When C_Se in skippenite (Bi2Se2Te) (R-3m) (1 in 14) is calculated with r2SCAN+D3(BJ), the a-axis lattice constant is 4.206 angstrom, the unit-cell parameter c is 29.63 angstrom, the ⟨d_NN⟩ (dopant site, 3-fold coordination) is 2.334 angstrom and the ΔV_atom/V_atom is -2.001 %.
We ran PBEsol on Ag substituting for Ni in MgNi2 (Fd-3m) (1 in 16) and found that its a-axis lattice constant is 6.792 angstrom, its ⟨d_NN⟩ (dopant site, 6-fold coordination) is 2.501 angstrom and its ΔV_atom/V_atom is 2.855 %.
When Ca_Ta in Heusler TaCo2Al (1 in 8) is calculated with r2SCAN, the a-axis lattice constant is 5.945 angstrom, the ⟨d_NN⟩ (dopant site, 8-fold coordination) is 2.696 angstrom and the ΔV_atom/V_atom is 1.219 %.
We ran r2SCAN on As_S (site 1 of 2) in AuAgS4 (P2/c) (1 in 16) and found that its a-axis lattice constant is 8.052 angstrom, its unit cell dimension b is 4.217 angstrom, its unit-cell parameter c is 8.699 angstrom, its average distance from the dopant atom to the nearest neighboring atom is 2.205 angstrom and its ΔV_atom/V_atom is 0.276 %.
In the lab, LiBaBO3 (P21/c) shows a = 6.461, b = 7.107, c = 7.403 Å (single crystal, single-crystal X-ray diffraction, on the paper's own axes). We ran HSE06 on LiBaBO3 (P21/c) and found that its a-axis lattice constant is 6.516 angstrom, its unit cell dimension b is 7.104 angstrom, its unit-cell parameter c is 7.472 angstrom and its β (conventional cell) is 118.4 degrees.
Experiment gives NaAgN2O4 (Fdd2) a = 7.913, b = 10.857, c = 10.721 Å (diffraction, on the paper's own axes). When NaAgN2O4 (Fdd2) is calculated with r2SCAN, the a-axis lattice constant is 7.417 angstrom, the unit cell dimension b is 11.02 angstrom and the unit-cell parameter c is 10.59 angstrom.
We ran PBEsol on a slab model of the (10-10) surface of Ta2Fe3Co (about 12 Å thick (on the ordered crystal's own axes)) and found that its a-axis lattice constant is 4.685 angstrom, its unit cell dimension b is 7.809 angstrom, its mean NN distance is 2.435 angstrom and its vertical height h between the lowest and highest atoms is 10.88 angstrom.
We ran r2SCAN on Sn_P in CrVO4-type aluminium orthophosphate (1 in 8) and found that its a-axis lattice constant is 5.182 angstrom, its unit cell dimension b is 7.668 angstrom, its unit-cell parameter c is 5.984 angstrom, its ⟨d_NN⟩ (dopant site, 4-fold coordination) is 1.902 angstrom and its ΔV_atom/V_atom is 2.569 %.